β-NaFeO2-type LiInS2: theory against experiment

Band gap: measured: 3.59 eV (298 K) | calculated: DFT-LDA 2.11 eV; DFT (PBE) 2.20 eV; GW (G0W0 from r2SCAN) 3.77 eV; HSE06 with spin-orbit coupling 3.33 eV; vdW-DF3-opt2 2.14 eV; DD-RSH-CAM with spin-orbit coupling 4.09 eV; HSE06 hybrid DFT 3.34 eV; BEEF-vdW 2.26 eV; r2SCAN meta-GGA 2.76 eV; HSE06+D3 3.47 eV; PBE0 4.03 eV; G0W0 from r2SCAN, plus r2SCAN's shift by spin-orbit coupling, on the r2SCAN structure 3.88 eV; HLE17, on the r2SCAN structure 2.92 eV; DFT (PBEsol) 2.22 eV
Lattice thermal conductivity at 300 K: measured: 0.076 W/(cm K), or 7.6 W/(m K) (thermal conductivity) | calculated: r2SCAN meta-GGA 6.5 W/(m K); Boltzmann equation in r2SCAN 6.43 W/(m K); Boltzmann equation in the hybrid HSE06, by the Boltzmann equation in HSE06 6.63 W/(m K); Boltzmann equation in r2SCAN+rVV10 6.44 W/(m K)
Highest zone-center phonon (calculated without LO-TO splitting): measured: 400.4 cm⁻¹ (single crystal, polarized infrared reflectivity fit); 400 cm⁻¹ (at room temperature, by infrared reflectivity, on a single crystal) | calculated: DFT (PBE) 360.7 cm⁻¹; r2SCAN meta-GGA 379.6 cm⁻¹; DFT (PBEsol) 381.7 cm⁻¹; MACE-MPA-0 (machine-learned potential) 371.2 cm⁻¹
Volume: measured: 22.43 Å³/atom (diffraction) | calculated: DFT (PBEsol) 22.47 Å³/atom; rVV10 23.08 Å³/atom; SCAN 22.68 Å³/atom; r2SCAN meta-GGA 22.9 Å³/atom; BLYP 24.57 Å³/atom; r2SCAN+D4 22.59 Å³/atom; HSE06 hybrid DFT 22.88 Å³/atom; revPBE+D3 21.85 Å³/atom; revPBE 24.28 Å³/atom; DFT-LDA 21.57 Å³/atom; PBE0 22.84 Å³/atom; B3LYP 23.75 Å³/atom; DFT (PBE) 23.43 Å³/atom; optB86b-vdW 22.76 Å³/atom
Density: measured: 3.54 g/cm³ (orthorhombic) | calculated: HSE06 hybrid DFT 3.372 g/cm³; r2SCAN+rVV10 3.42 g/cm³; PBE0 3.38 g/cm³; r2SCAN meta-GGA 3.37 g/cm³; HSE06+D3 3.57 g/cm³; DFT (PBE) 3.29 g/cm³; DFT (PBEsol) 3.434 g/cm³